Computed values

crystal	space group	case	experiment	method	remark	top optical phonon [cm⁻¹]
AsIn₆Sb₅	#8	-	-	MACE-MPA-0 (machine-learned potential)	without LO-TO splitting	193
ThTc₂Si₂ (thorium technetium silicide)	#139	-1.6% (001) biaxial strain	-	PBEsol	without LO-TO splitting	386
zinc-blende CdS	F-43m	+3% biaxial strain in the (111) plane	CdS (F-43m): highest zone-centre phonon 246 cm⁻¹ (film, 4.1 nm, 100 K, in situ resonant Raman)	PBE	without LO-TO splitting	208
FHY	#216	-	-	r²SCAN	without LO-TO splitting	969
α-C₂La	-	-	-	PET-OMAD-S (machine-learned potential)	without LO-TO splitting	1612
TaS₂ (tantalum sulfide)	-	2D slab, -1% in-plane biaxial strain	-	PET-OMat-S (machine-learned potential)	without LO-TO splitting	392
Mn-Co-Ni compound MnCoNi₆	#25	-	-	PET-OMat-S (machine-learned potential)	without LO-TO splitting	288
half-Heusler HfNiSi	-	-	-	PET-OMat-S+D3(BJ) (machine-learned potential)	without LO-TO splitting	318
CdSeTeZn	#156	[112̄0] axis strained uniaxially by +1.6%	-	PBEsol	without LO-TO splitting	184
C₈GeSi₇	#6	same cell size and shape as SnSi₇C₈	-	PBEsol	without LO-TO splitting	853
YIn₂AlN₄ (yttrium indium aluminum nitride)	#10	-	-	LDA	without LO-TO splitting	649
InAlO3	P63/mmc	at 3 GPa	-	PBE	without LO-TO splitting	756